Calculated properties

Compound, Space group, System, Method, Remark, Result, experiment
Hf3SSe5, "R3, no. 146", -, r2SCAN+D3(BJ), -, CBM effective mass 0.51 m_0, -
SrSnO3 (strontium stannate), "Cmcm, no. 63", -, PBE, -, ΔE (vs. Imma phase) 45.43 meV atom⁻¹, -
indium gallium nitride InGaN2, "P3m1, no. 156", -1% uniaxial deformation along [0001], PBEsol, doubtful: the gap is so narrow that the bands may be inverted, CBM effective mass 0.05 m_0, -
Co2Pd2SiGe, P-6m2, -, r2SCAN, not the ground state; doubtful: it includes the strain energy of another functional's geometry, ΔH_f -0.14 eV atom⁻¹, -
GeSb2S4, -, sheet, SCAN, doubtful, valence band maximum below the vacuum level 5.10 eV, -
zirconium copper silicide ZrCuSi2, "P4/nmm, no. 129", "biaxial ε_∥ = -1%, (001) plane", PBE, without LO-TO splitting, highest optical phonon frequency at Γ 356 cm⁻¹, -
AlP (aluminium phosphide), "F-43m, no. 216", in the AlAs lattice, HSE06@PBE, -, computed bandgap 2.52 eV, "unstrained AlP (zincblende, F-43m): band gap 2.43 eV (300 K, indirect)"
calcium lead ruthenium oxide CaPbRu2O6, "I-42m, no. 121", -, r2SCAN, -, N(E) within ~0.2 eV of E_F 0.325 states/eV per atom; spin polarization P close to the Fermi level -81.44 %; highest spin moment of any atom 1.442 μB, -
gallium aluminum phosphide GaAl6P7, "I-4m2, no. 119", -, PBE, -, computed bandgap 1.59 eV, -
lanthanum iron aluminum oxide La2FeAlO6, "R-3, no. 148", "biaxial ε_∥ = -3%, (0001) plane", PBEsol, -, (0001) out-of-plane strain 2.337 %, -
cadmium zinc telluride CdZn3Te4, "Cm, no. 8", -, PBEsol, -, ΔH_f -0.38 eV atom⁻¹, -
CdZnAsBr, R3m, -, MACE-MPA-0 (machine-learned potential), without LO-TO splitting, highest optical phonon frequency at Γ 232 cm⁻¹, -
Fe-Pt-Ni compound FePtNi2, "P-6m2, no. 187", +2.4% uniaxial deformation along [1-100], AM05, -, computed bandgap 0.00 eV, -
InBP2, "P3m1, no. 156", -, r2SCAN+D3(BJ), -, N(E) within ~0.2 eV of E_F 0.079 states/eV per atom, -
lead hafnium titanium oxide Pb2HfTiO6, "P4mm, no. 99", "biaxial ε_∥ = +0.8%, (110) plane", PBEsol, -, computed bandgap 2.38 eV, -
barium calcium titanium oxide BaCaTi2O6, "P4/mmm, no. 123", -, PBE, -, atomic volume 12.4 Å³/atom, -
LaAgTa2O7, I-4m2, -, PBEsol, -, unit cell dimension a 3.885 Å; cell length c 21.15 Å; calculated density 7.500 g/cm³; mean nearest-neighbour (NN) spacing 2.033 Å, -
scandium bismuth iron oxide Sc2BiFeO6, "R3, no. 146", -, PBEsol, -, highest spin moment of any atom 3.932 μB, -
tungsten molybdenum selenide WMoSe4, "P-3m1, no. 164", "+3% biaxial strain in (0001), no Poisson relaxation", HSE06@PBE, -, computed smallest valence-to-conduction band gap at the same k-point 1.610 eV, "unstrained WMoSe4 (alloy, P63/mmc): smallest direct gap 1.6 eV (80 K, reflectance)"
GaBO2Se, "Ima2, no. 46", -, PBE, doubtful: it includes the strain energy of another functional's geometry, ΔH_f -1.43 eV atom⁻¹, -
TlCuO, Cmcm, -, LDA, -, ΔH_f -0.55 eV atom⁻¹, -
Mo2SeS3, -, "freestanding sheet, +1.6% in-plane biaxial strain", PBE, -, computed bandgap 1.30 eV, -
ReVS3Se, "P3m1, no. 156", in the MoReS3Se lattice, optB88-vdW, -, net spin moment 0.19 μB per atom, -
indium aluminum phosphide In3AlP4, "P-43m, no. 215", "biaxial ε_∥ = +1.2%, (001) plane", WC, -, atomic volume 24.2 Å³/atom, -
HfTiO4 (hafnium titanate), "P21/c, no. 14", [001]–[010] shear strain: +2.25%, PBE, -, mean nearest-neighbour (NN) spacing 1.986 Å; shortest bond length from Ti to its first coordination sphere 1.947 Å; longest Ti–X distance (X = first-shell neighbor) 2.059 Å, -
hcp elemental silver, "P63/mmc, no. 194", "biaxial ε_∥ = -1.5%, (0001) plane", PBEsol, without LO-TO splitting, highest optical phonon frequency at Γ 177 cm⁻¹, -
MoSe2 (molybdenum diselenide), -, freestanding sheet, LDA, -, CBM effective mass 0.50 m_0, -
BiAlS3, P21/m, -, AM05, -, computed bandgap 1.40 eV, -
titanium zinc lead carbide Ti4ZnPbC2, "P-6m2, no. 187", -, r2SCAN, -, N(E) within ~0.2 eV of E_F 0.397 states/eV per atom, -
BiAlCa3Ba3O2, "P-4m2, no. 115", -, revPBE+D3(BJ), -, atomic volume 27.6 Å³/atom, -
MgCdZn2S4, P3m1, +1% biaxial strain in the (0001) plane, PBEsol, -, atomic volume 21.6 Å³/atom, -
MnFe7N2, P4/mmm, -, HSE06, -, computed bandgap 0.00 eV, -